According to MACE-MPA-0 (machine-learned potential), Ba₂BiLi₂Sb (#74) (+2% biaxial strain in the (001) plane) has a volume of 32.8 Å³/atom.

At the DFT-PBEsol level, Ta3NbCo8Ga4 (Pm-3m) (spins ferromagnetic) shows a calculated band gap of 0.00 eV.

At the M08-HX level, In3Al2B3P8 (P222) (+1% biaxial strain in the (010) plane) shows a calculated band gap of 3.25 eV.

According to PET-OMat-S (machine-learned potential), CCr₅Ge₃ (#193) (-3.6% uniaxial strain along [0001]) has an energy relative to the unstrained cell of 12.68 meV/atom and a uniaxial stress, positive in tension of -9.608 GPa.

At the DFT (LDA) level, Cu₃Se₂ (#155) (at 16 GPa) shows a density of states within about 0.2 eV of the Fermi level of 0.756 states/eV per atom.

At the AK13 level, ordered CdMnS₀.₅Se₁.₅ (#1) shows a largest spin moment on one atom of 4.496 μB.

According to MACE-MPA-0 (machine-learned potential), Ti2NbVO8 (P2/m) (+1.5% biaxial strain in the (001) plane, other dimensions held) has an energy relative to the unstrained cell of 6.172 meV/atom and a mean in-plane stress, positive in tension of 5.652 GPa.

According to DFT-PBEsol, Al₂GaSb₃ (#156) has a bulk modulus of 53 GPa.

At the HSE06+D3 level, C₂H₄P₄ (#9) (at 3 GPa) shows a longest distance from P to its first shell of neighbours of 2.111 Å and a change in volume of -24.29 %.

According to DFT (LDA), CFI₃ (#62) (at 4.5 GPa) (remark: doubtful) has a mean electron mass of 1.28 m_e.

According to PET-MAD-S 1.6 (machine-learned potential), FeSi2 (Cmce) (-1.5% biaxial strain in the (100) plane) has a volume of 11.8 Å³/atom. Experimentally, unstrained FeSi2 (Cmce) has a volume of 12.54 Å³/atom (diffraction).

At the SCAN+rVV10 level, AuGeRhS₄ (#74) shows a median energy of the optical transitions of 3.244 eV.

At the DD-r²SCANH level, B₂O₆PbZr (#148) (at 8 GPa) shows a calculated smallest direct gap of 6.354 eV.

At the DFT-PBEsol level, CuLa₃S₇Ti (#173) shows a static permittivity of 16.7.

At the mBEEF level, wurtzite boron phosphide (+2.25% shear strain between [1-100] and [11-20]) shows a mean electron mass of 0.32 m_e. When unstrained BP (zincblende, F-43m) is measured, the electron mass is 0.67 m_e (300 K).

At the DFT-r2SCAN level, Ga6P3AsSb2 (P3m1) shows a bulk modulus of 68 GPa.